compound & space group & case & theory & result & expt. \\
\hline
tetragonal ZrO$_2$ & P4$_2$/m, tetragonal & - & DFT (PBE) & calculated minimum direct band gap 4.24 eV & ZrO2 (monoclinic, P21/c): smallest direct gap = 5.3 eV (electron energy loss spectroscopy) \\
trigonal Ti$_2$Zn$_4$O & P-3m1, trigonal & - & r2SCAN meta-GGA & shear modulus 56 GPa; elastic modulus (E) 146 GPa & - \\
cubic SrNi$_3$O$_4$ & Pm-3n, cubic & - & DFT (PBE) & volume per atom 10.9 Å^3/atom & - \\
orthorhombic Cs$_4$Cl$_5$ & Cmmm, orthorhombic & - & DFT (PBE) & magnetic moment per atom 0.00 Bohr magnetons per atom & - \\
LuMg2TaO6 & R3 & - & r2SCAN meta-GGA & enthalpy of formation -3.25 eV/atom & - \\
hexagonal Ta$_2$VIr$_3$ & P6$_3$/mmc, hexagonal & - & r2SCAN meta-GGA & enthalpy of formation -0.56 eV/atom & - \\
KMnI4 & Fdd2 & - & DFT (PBE) & theoretical density 3.04 g/cm³; decomposition energy ΔE$_d$ (compound minus competing phases) 44 meV atom⁻¹; cohesive energy (E$_{coh}$) 2.35 eV/atom & - \\
tetragonal LiNiP & P4/nmm, tetragonal & - & r2SCAN meta-GGA & calculated energy gap 0.00 eV & - \\
tetragonal Ba$_2$LaCuZrO$_7$ & I4mm, tetragonal & - & r2SCAN meta-GGA & theoretical density 6.48 g/cm³; decomposition energy ΔE$_d$ (compound minus competing phases) 42 meV atom⁻¹; cohesive energy (E$_{coh}$) 6.00 eV/atom & - \\
alpha-NaBH$_4$ & F-43m, cubic & - & DFT (PBE) & theoretical density 1.09 g/cm³; decomposition energy ΔE$_d$ (compound minus competing phases) 11 meV atom⁻¹; cohesive energy (E$_{coh}$) 3.05 eV/atom & NaBH4 (phase not stated): density = 1.07 g/cm³ (298 K, cubic crystals) \\
trigonal Mg$_2$CdP$_2$ & P-3m1, trigonal & - & r2SCAN+rVV10 & volume per atom 20.0 Å^3/atom & - \\
hexagonal KAuTe & P6$_3$/mmc, hexagonal & - & r2SCAN+rVV10 & theoretical density 6.64 g/cm³; decomposition energy ΔE$_d$ (compound minus competing phases) -46 meV atom⁻¹; cohesive energy (E$_{coh}$) 3.14 eV/atom; density of states at the Fermi energy 0.02 per eV per atom & - \\
monoclinic RbV$_2$O$_5$ & Cc, monoclinic & - & r2SCAN+U & enthalpy of formation -2.42 eV/atom & - \\
cubic Mg$_2$PdP & F-43m, cubic & - & r2SCAN meta-GGA & magnetic moment per atom 0.00 Bohr magnetons per atom & - \\
half-Heusler MnRuSb & - & double counting: fixed, kelvin: 600 & PBEsol+DMFT at 600 K with a fixed double counting, paramagnetic & DMFT bandgap E$_g$ in the PM phase 0.0 eV; largest long-lived local moment of the paramagnet along a single axis from dynamical mean-field theory 3.5 μ_B; maximum root-mean-square z component of the instantaneous local moment in DMFT 3.68 μ_B & - \\
cubic Li$_2$AlB & F-43m, cubic & - & DFT (PBE) & volume per atom 10.7 Å^3/atom & - \\
LiDyS2 & R-3m & - & r2SCAN+rVV10 & enthalpy of formation -2.11 eV/atom & - \\
monoclinic KNaMgTe$_2$ & C2/m, monoclinic & - & DFT (PBE) & theoretical density 3.21 g/cm³; decomposition energy ΔE$_d$ (compound minus competing phases) 7 meV atom⁻¹; cohesive energy (E$_{coh}$) 2.63 eV/atom & - \\
orthorhombic Rb$_2$Te$_2$ & Pbam, orthorhombic & - & r2SCAN+rVV10 & enthalpy of formation -1.03 eV/atom & - \\
rhombohedral V$_2$AsCl & R-3m, rhombohedral & - & r2SCAN meta-GGA & largest local moment 2.46 μ_B; magnetisation μ$_{0M}$ 0.00 T; ferromagnetic stabilization energy relative to the lowest competing magnetic order -255 meV per magnetic atom & - \\
Cs2GeF6 & Fm-3m & - & PBE0 & calculated energy gap 9.40 eV & - \\
orthorhombic PN$_2$H & P2$_1$2$_1$2$_1$, orthorhombic & - & DFT (PBE) & magnetic moment per atom 0.00 Bohr magnetons per atom & - \\
orthorhombic TaRhPt$_2$ & Cmcm, orthorhombic & - & r2SCAN meta-GGA & enthalpy of formation -0.75 eV/atom & - \\
beta-KSiH$_3$ & - & - & r2SCAN meta-GGA & volume per atom 16.0 Å^3/atom & volume = 16.26 Å³/atom (diffraction) \\